Simulation summary

Within r²SCAN+rVV10, KSr4Ti2Ta6Ru16Sn8 (No. 107) is found to have an average volume per atom of 20.2 Å3/atom.
DyPdCu4 (No. 216) was studied in r2SCAN, where its average volume per atom equals 14.3 Å3/atom.
Nb4P2S21 (C2) was studied in r²SCAN+rVV10, where its average volume per atom equals 23.1 Å3/atom.
Y18FeMo5O36 (P-3) was studied in r²SCAN+U, where its average volume per atom equals 14.1 Å3/atom.
Within HSE06, Sr2MoO5 (No. 1) is found to have an average volume per atom of 16.6 Å3/atom.
Within r²SCAN+rVV10, HfZr2S3 (No. 129) is found to have an average volume per atom of 17.6 Å3/atom.
Mg2Sn5Te8 (No. 164) was studied in r2SCAN, where its average volume per atom equals 31.3 Å3/atom.
Within r²SCAN+rVV10, CsPmTe2 (No. 166) is found to have an average volume per atom of 40.7 Å3/atom.
As2Te2Se (No. 166) was studied in r²SCAN+rVV10, where its average volume per atom equals 26.7 Å3/atom.
RbTm5TeS7 (Cm) was studied in r²SCAN+rVV10, where its average volume per atom equals 26.2 Å3/atom.
In experiments on GaAs (F-43m), the volume is 22.59 Å³/atom (diffraction). Within r²SCAN+rVV10, zinc-blende gallium monoarsenide is found to have an average volume per atom of 22.5 Å3/atom.
CsTi5O8 (No. 6) was studied in r2SCAN, where its average volume per atom equals 13.0 Å3/atom.
When Rb2Ga2O(BO3)2 (P21/c) is measured, the volume is 15.22 Å³/atom (297 K, diffraction). Rb2Ga2O(BO3)2 (P21/c) was studied in r2SCAN, where its average volume per atom equals 15.2 Å3/atom.
Ti4Os7IrSi4 (No. 215) was studied in r2SCAN, where its average volume per atom equals 13.5 Å3/atom.
Within r2SCAN, La3YMg2Te2Se6 (P21/c) is found to have an average volume per atom of 31.2 Å3/atom.
Within r2SCAN, Mg3Pd13Si2 (No. 123) is found to have an average volume per atom of 15.3 Å3/atom.